DFT results

- W3MoO12 (Pmm2), -4.5% biaxial strain in the (001) plane: PBEsol mean in-plane stress, positive in tension -16.26 GPa
- hexagonal yttrium orthoaluminate: PBEsol energy relative to the Pm-3m structure -21.44 meV/atom
- Li8TiO6 (R-3): MACE-MPA-0 (machine-learned potential) volume 8.6 Å³ per atom
- wurtzite InN (P63mc): PBE0 calculated band gap 1.35 eV [lab value: band gap = 0.7 eV (photoluminescence)]